Calculated properties

Q: What does SevenNet-0 (machine-learned potential) give for VMo2NiSi2 (Pmma)?
A: The average volume per atom is 14 Å3/atom.

Task: estimate the rev-vdW-DF2 result for CuCrNI (R3m, no. 160) (remark: not the ground state).
Answer: average volume per atom 18 Å3/atom

Task: estimate the Stillinger-Weber (force field) result for 8H-zinc sulphide (+1% biaxial strain in the (10-10) plane).
Answer: average volume per atom 20 Å3/atom
Measurements on unstrained ZnS (8-layer polytype, P63mc) find a volume of 19.71 Å³/atom (diffraction).

Task: estimate the DFT-PBEsol result for CdAl (Pm-3m, no. 221).
Answer: average volume per atom 20 Å3/atom